## LaMg3Ge2 in C2/m
DFT (r2SCAN) results
mean interband ε2 from 800 to 2500 nm: 31

## orthorhombic Al2GaTi3 in Cmmm, #65
DFT (r2SCAN) results
mean Bader charge (Ti): 0.83 e
mean Bader charge (Ga): -1.22 e
mean Bader charge (Al): -0.63 e

## orthorhombic CrV2Ti in Immm, #71
DFT (r2SCAN) results
energy of formation: 0.05 eV/atom

## trigonal SrCsAsCl6 in P312, #149
r2SCAN+rVV10 results
field gradient Vzz (Cl): 13.0 ×10²¹ V/m²
field gradient's asymmetry (Cl): 0.22
quadrupole coupling size (Cl): 25.7 MHz
highest NQR line (Cl): 13.0 MHz

## orthorhombic Sn4Cu4Nd3 in Immm, #71
DFT (r2SCAN) results
states at the Fermi level per eV per atom of its element (Nd 5d): 0.34
states at the Fermi level per eV per atom of its element (Cu 3d): 0.068
states at the Fermi level per eV per atom of its element (Sn 5s): 0.011
states at the Fermi level per eV per atom of its element (Sn 5p): 0.19

## orthorhombic Ga4Ni5Sr2 in Fmmm, #69
DFT (r2SCAN) results
energy of formation: -0.38 eV/atom

## monoclinic CdH4P2O4 in C2/c, #15
r2SCAN+rVV10 results
volume: 11.7 Å³/atom
expt.: volume = 12.05 Å³/atom (293 K, diffraction)

## IrPt2Ag in R-3m, 193Ir Mössbauer spectrum
DFT (r2SCAN) results
isomer shift against Ir metal (Ir): -0.44 mm/s

## orthorhombic VMnNiS4 in Imma, #74
DFT (r2SCAN) results
states at the Fermi level: 0.27 per eV per atom

## cubic FeLiK2Cl6 in Fm-3m, #225
r2SCAN+U results
distance to the next valence band of its spin: 0.00 eV

## monoclinic Li3ScB2O6 in P2_1/c, #14
DFT (r2SCAN) results
distance to the next valence band: 0.00 eV

## SrHgZn2F8 in I-4
hybrid DFT (HSE06) results
calculated band gap: 5.16 eV